Calculations on L12 PdAu3 in Pm-3m, no. 221 with PET-OMat-S (machine-learned potential) yield a G_Hill of 22.96 GPa, an E_VRH of 65.38 GPa, a mixing energy relative to Pd and Au in the Fm-3m structure of -97.61 meV per atom, an isotropic Poisson ratio (VRH) of 0.424, a longitudinal acoustic velocity (polycrystalline average) of 3.215 km/s and a shear sound speed (polycrystalline) of 1.168 km/s.
With PET-OMat-S (machine-learned potential), we obtain for the potassium sodium manganese chloride K5NaMnCl8 in Immm, no. 71 a G_Hill of 8.80 GPa, an E_VRH of 22.41 GPa, a Γ-point frequency of the computational cell's topmost phonon branch of 189.7 cm⁻¹, a ΔE_mix vs. Fm-3m Na6MnCl8 and Fm-3m K6MnCl8 of 10.80 meV per atom, an isotropic Poisson ratio (VRH) of 0.273 and a longitudinal acoustic velocity (polycrystalline average) of 3.797 km/s.
With GGA-PBE, we obtain for SnSi5Ge6 in P-4m2 a G_Hill of 49.90 GPa, an E_VRH of 120.3 GPa, an elastic constant C11 of 142.1 GPa and an elastic constant C12 of 18.66 GPa.
Measurements on AlAs (F-43m) find a shear modulus of 44 GPa, a Young's modulus of 116 GPa, a C11 of 119.3 GPa (zinc blende, 300 K), a C12 of 57.2 GPa (zinc blende, 300 K), a C44 of 59.5 GPa (zinc blende, 300 K) and a Poisson's ratio of 0.27. Calculations on cubic aluminum arsenide with PET-OMat-S (machine-learned potential) yield a G_Hill of 39.82 GPa, an E_VRH of 99.63 GPa, an elastic constant C11 of 103.2 GPa, an elastic constant C12 of 48.43 GPa, an elastic constant C44 of 51.16 GPa and an isotropic Poisson ratio (VRH) of 0.251.
Calculations on the copper indium aluminum oxide Cu3In2AlO6 in C2/m, no. 12 with MACE-MPA-0 (machine-learned potential) yield a G_Hill of 43.41 GPa, an E_VRH of 117.0 GPa, an isotropic Poisson ratio (VRH) of 0.347, a longitudinal acoustic velocity (polycrystalline average) of 5.662 km/s, a shear sound speed (polycrystalline) of 2.738 km/s and an elastic Debye temperature θ_D of 389.8 K.
With PET-OMat-S+D3(BJ) (machine-learned potential), we obtain for Cd6Mg5HgS6Te6 in P31m a G_Hill of 12.46 GPa, an E_VRH of 34.16 GPa, a Γ-point frequency of the computational cell's topmost phonon branch of 303.0 cm⁻¹, a ΔE_mix vs. P3m1 CdHgSTe and P3m1 CdMgSTe of 13.79 meV per atom, an isotropic Poisson ratio (VRH) of 0.371 and a longitudinal acoustic velocity (polycrystalline average) of 3.597 km/s.
Calculations on Ag1 Al1 F6 K1 Rb1 in F-43m, no. 216 with PET-MAD-S 1.6 (machine-learned potential) yield a G_Hill of 19.20 GPa, an E_VRH of 51.76 GPa, a Γ-point frequency of the computational cell's topmost phonon branch of 566.2 cm⁻¹, an isotropic Poisson ratio (VRH) of 0.348, a longitudinal acoustic velocity (polycrystalline average) of 4.450 km/s and a shear sound speed (polycrystalline) of 2.149 km/s.
With PET-OMat-S (machine-learned potential), we obtain for Pb6SSe2Te3 in C2/m a G_Hill of 20.02 GPa, an E_VRH of 52.10 GPa, an isotropic Poisson ratio (VRH) of 0.301, a longitudinal acoustic velocity (polycrystalline average) of 2.999 km/s, a shear sound speed (polycrystalline) of 1.600 km/s and an elastic Debye temperature θ_D of 167.4 K.
Calculations on the sodium tantalum niobium sulfide Na2TaNbS6 in R3, no. 146 with PET-OMat-S (machine-learned potential) yield a G_Hill of 13.82 GPa, an E_VRH of 36.68 GPa, an elastic constant C11 of 75.99 GPa, an elastic constant C12 of 36.59 GPa, an elastic constant C13 of 20.03 GPa and an elastic constant C33 of 38.74 GPa.
With PBE+D3(BJ), we obtain for Nb1 S3 Se1 W1 in P3m1, no. 156 a G_Hill of 36.78 GPa, an E_VRH of 91.64 GPa, an elastic constant C11 of 203.3 GPa, an elastic constant C12 of 52.29 GPa, an elastic constant C13 of 9.92 GPa and an elastic constant C33 of 72.60 GPa.
Calculations on Cd2 S4 Se1 Zn3 in R3m, no. 160 with PET-OMat-S (machine-learned potential) yield a G_Hill of 24.39 GPa, an E_VRH of 64.20 GPa, an elastic constant C11 of 89.72 GPa, an elastic constant C12 of 43.76 GPa, an elastic constant C13 of 36.59 GPa and an elastic constant C33 of 112.0 GPa.
Calculations on In3SbP2 in I-4m2 with PET-OMat-S (machine-learned potential) yield a G_Hill of 23.99 GPa, an E_VRH of 61.75 GPa, an elastic constant C11 of 85.50 GPa, an elastic constant C12 of 20.74 GPa, an elastic constant C13 of 38.60 GPa and an elastic constant C33 of 68.52 GPa.
With GGA-PBEsol, we obtain for Al2In2Sb3As in Cmm2 a G_Hill of 25.74 GPa, an E_VRH of 66.13 GPa, a ΔE_mix vs. P-43m In4Sb3As and P-43m Al4Sb3As of 7.907 meV per atom, an isotropic Poisson ratio (VRH) of 0.285, a H_V (empirical estimate) of 3.886 GPa and a longitudinal acoustic velocity (polycrystalline average) of 4.142 km/s.
Calculations on In4PSbAs2 in Pmm2 with PET-OMat-S (machine-learned potential) yield a G_Hill of 24.69 GPa, an E_VRH of 62.92 GPa, a Γ-point frequency of the computational cell's topmost phonon branch of 284.3 cm⁻¹, a ΔE_mix vs. Pmm2 In4PSb3 and Pmm2 In4PAs3 of 5.575 meV per atom, an isotropic Poisson ratio (VRH) of 0.274 and a H_V (empirical estimate) of 3.728 GPa.
Calculations on FePdPb4 in I422 with PET-OMat-S (machine-learned potential) yield a G_Hill of 22.91 GPa, an E_VRH of 58.23 GPa, an elastic constant C11 of 73.51 GPa, an elastic constant C12 of 16.31 GPa, an elastic constant C13 of 30.43 GPa and an elastic constant C33 of 84.72 GPa.
With GGA-PBEsol, we obtain for AlIn3SbAs3 in R3m a G_Hill of 24.55 GPa, an E_VRH of 63.86 GPa, a Γ-point frequency of the computational cell's topmost phonon branch of 314.3 cm⁻¹, a ΔE_mix vs. P-43m AlIn3As4 and P-43m AlIn3Sb4 of 18.95 meV per atom, an isotropic Poisson ratio (VRH) of 0.300 and a H_V (empirical estimate) of 3.708 GPa.
With rSCAN, we obtain for rock-salt cadmium oxide a G_Hill of 53.79 GPa, an E_VRH of 144.1 GPa, an elastic constant C11 of 224.6 GPa, an elastic constant C12 of 112.6 GPa, an elastic constant C44 of 52.35 GPa and an isotropic Poisson ratio (VRH) of 0.340.
With PET-OMat-S (machine-learned potential), we obtain for the iron platinum silicide FePtSi4 in R-3m, no. 166 a G_Hill of 45.97 GPa, an E_VRH of 125.3 GPa, an elastic constant C11 of 203.1 GPa, an elastic constant C12 of 121.5 GPa, an elastic constant C13 of 123.1 GPa and an elastic constant C33 of 239.1 GPa.
With PBE+D3(BJ), we obtain for In2TeSe in R3m a G_Hill of 14.29 GPa, an E_VRH of 36.04 GPa, an elastic constant C11 of 56.62 GPa, an elastic constant C12 of 17.71 GPa, an elastic constant C13 of 12.99 GPa and an elastic constant C33 of 34.16 GPa.
With LDA, we obtain for ordered AlAs0.25P0.75 in P-43m, no. 215 a G_Hill of 45.55 GPa, an E_VRH of 115.7 GPa, a Γ-point frequency of the computational cell's topmost phonon branch of 435.0 cm⁻¹, a ΔE_mix vs. F-43m AlAs and F-43m AlP of 4.211 meV per atom, an isotropic Poisson ratio (VRH) of 0.270 and a H_V (empirical estimate) of 6.878 GPa.
Calculations on SiGe3O8 in C2 with GGA-PBEsol yield a G_Hill of 26.34 GPa, an E_VRH of 52.93 GPa and a ΔE_mix vs. P41212 SiO2 and P41212 GeO2 of 7.060 meV per atom.
Calculations on the cobalt platinum nickel silicide CoPtNi2Si4 in P2_1/m, no. 11 with MACE-MPA-0 (machine-learned potential) yield a G_Hill of 78.33 GPa, an E_VRH of 204.2 GPa and an isotropic Poisson ratio (VRH) of 0.303.
Experiment gives YTaO4 (P2/c) a Young's modulus of 182 GPa (film, nanoindentation). With SevenNet-0 (machine-learned potential), we obtain for yttrium tantalate (YTaO4) in P2_1, no. 4 a G_Hill of 73.23 GPa, an E_VRH of 190.4 GPa, an isotropic Poisson ratio (VRH) of 0.300, a longitudinal acoustic velocity (polycrystalline average) of 5.827 km/s, a shear sound speed (polycrystalline) of 3.116 km/s and an elastic Debye temperature θ_D of 449.5 K.
With PET-OMat-S+D3(BJ) (machine-learned potential), we obtain for Bi1 Sb3 Se3 Te3 in Cm, no. 8 a G_Hill of 17.38 GPa and an E_VRH of 44.01 GPa.
Calculations on the hafnium scandium nitride HfSc3N4 in Pm-3m, no. 221 with r²SCAN yield a G_Hill of 185.0 GPa, an E_VRH of 439.4 GPa, a Γ-point frequency of the computational cell's topmost phonon branch of 548.8 cm⁻¹, a ΔE_mix vs. Fm-3m HfN and Fm-3m ScN of -75.18 meV per atom, an isotropic Poisson ratio (VRH) of 0.188 and a longitudinal acoustic velocity (polycrystalline average) of 8.443 km/s.
Calculations on Bi1 Sb1 Se1 Te2 in R3m, no. 160 with optB88-vdW yield a G_Hill of 18.20 GPa, an E_VRH of 45.53 GPa, an elastic constant C11 of 71.44 GPa, an elastic constant C12 of 18.41 GPa and an elastic constant C13 of 19.46 GPa.
Calculations on ordered Ga0.8Al0.2As in I-4, no. 82 with PET-OMat-S (machine-learned potential) yield a G_Hill of 39.13 GPa and an E_VRH of 96.64 GPa.
Calculations on MnFe2 intermetallic in Cmmm, no. 65 with MEAM (force field) yield a G_Hill of 74.24 GPa and an E_VRH of 193.1 GPa.
With Stillinger-Weber (force field), we obtain for Cd2 Hg2 S1 Se3 in Pm, no. 6 a G_Hill of 26.44 GPa, an E_VRH of 68.36 GPa, an isotropic Poisson ratio (VRH) of 0.293, a longitudinal acoustic velocity (polycrystalline average) of 3.631 km/s, a shear sound speed (polycrystalline) of 1.966 km/s and an elastic Debye temperature θ_D of 217.3 K.
With rigid-ion Morse (force field), we obtain for Ba2 Ca1 O12 Sr1 Ti4 in I4/mmm, no. 139 a G_Hill of 90.34 GPa, an E_VRH of 229.6 GPa, a Γ-point frequency of the computational cell's topmost phonon branch of 831.4 cm⁻¹, an isotropic Poisson ratio (VRH) of 0.271, a longitudinal acoustic velocity (polycrystalline average) of 7.353 km/s and a shear sound speed (polycrystalline) of 4.124 km/s.
Calculations on Fe5Co2 intermetallic in C2/m, no. 12 with MEAM (force field) yield a G_Hill of 81.63 GPa, an E_VRH of 214.5 GPa, an isotropic Poisson ratio (VRH) of 0.314, a longitudinal acoustic velocity (polycrystalline average) of 6.073 km/s, a shear sound speed (polycrystalline) of 3.162 km/s and an elastic Debye temperature θ_D of 466.2 K.
With PET-OMat-S (machine-learned potential), we obtain for the manganese tantalum oxide MnTaO4 in C2/m, no. 12 a G_Hill of 57.46 GPa, an E_VRH of 152.5 GPa, a Γ-point frequency of the computational cell's topmost phonon branch of 860.0 cm⁻¹, an isotropic Poisson ratio (VRH) of 0.327, a longitudinal acoustic velocity (polycrystalline average) of 5.985 km/s and a shear sound speed (polycrystalline) of 3.034 km/s.